First-principles data

| crystal | space group | method | remark | volume [Å³/atom] | measured |
|---|---|---|---|---|---|
| Sr$_2$CuP$_2$O$_8$ | C2/m | DFT (r2SCAN) | not the ground state | 14.2 | - |
| BaCu$_4$P$_2$ | P2/m | DFT (r2SCAN) | - | 17.3 | - |
| KVN$_2$ | I4$_1$/amd | DFT (PBEsol) | - | 17.2 | - |
| La5Ga2 | Ibam | DFT (r2SCAN) | - | 30.4 | - |
| Ta$_2$Nb$_2$As$_3$P$_5$ | P1 | DFT (PBEsol) | - | 16.4 | - |
| Ag$_2$Ga$_4$As$_2$SeS$_3$ | C2 | DFT (PBEsol) | - | 22.1 | - |
| Ti$_4$Fe$_3$RuAl$_8$ | P$\bar{4}$3m | vdW-DF2 | - | 14.3 | - |
| FeCo$_3$Ni$_8$ | P$\bar{3}$1m | HSE12s | - | 12.6 | - |
| Ag$_3$Cu$_3$Pt | Cmcm | DFT (PBEsol) | - | 14.2 | - |
| Al3Ga3PAs5 | R3 | GFN1-xTB (tight binding) | - | 22.6 | - |
| HfZr$_3$Ir$_4$Sb$_4$ | P$\bar{4}$2m | DFT (PBEsol) | - | 21.2 | - |
| Ga7N3As4 | R3 | DFT (PBEsol) | - | 16.9 | - |
| GeSnO$_4$ | I4$_1$md | rigid-ion Morse (force field) | - | 10.7 | - |
| Nb$_4$Mn$_4$Ni$_4$AlGa$_3$ | P$\bar{4}$3m | DFT (PBEsol) | - | 12.9 | - |
| Hf$_4$GeC$_2$Bi | P$\bar{6}$m2 | DFT (r2SCAN) | - | 17.0 | - |
| AgInSe$_2$ | P2$_1$ | MACE-MPA-0 (machine-learned potential) | - | 29.3 | AgInSe2 (I-42d): volume = 27.27 Å³/atom (diffraction) |
| TiNb$_2$Si$_6$ | C222 | PET-OMat-S (machine-learned potential) | - | 14.6 | - |
| Pb2SnSTeSe | Cm | hybrid DFT (HSE06) | - | 30.0 | - |
| VW3Rh8 | C2/m | DFT (PBEsol) | doubtful: it relaxed to a cell whose proportions differ from the given one's by over 8% | 14.0 | - |
| Ag$_3$Cu$_2$Al$_2$ | R3m | PET-MAD-S 1.6 (machine-learned potential) | - | 15.2 | - |
| UPt | R$\bar{3}$m | MACE-MPA-0 (machine-learned potential) | - | 19.2 | UPt (Cmcm): volume = 21.93 Å³/atom (diffraction) |
| Ba$_5$SSe$_4$ | Immm | MACE-MPA-0 (machine-learned potential) | - | 36.4 | - |
| Y2Pd12BiSb | I4/mmm | BEEF-vdW | - | 17.8 | - |
| Pd$_3$Te$_4$ | C2/m | DFT (PBEsol) | - | 22.7 | - |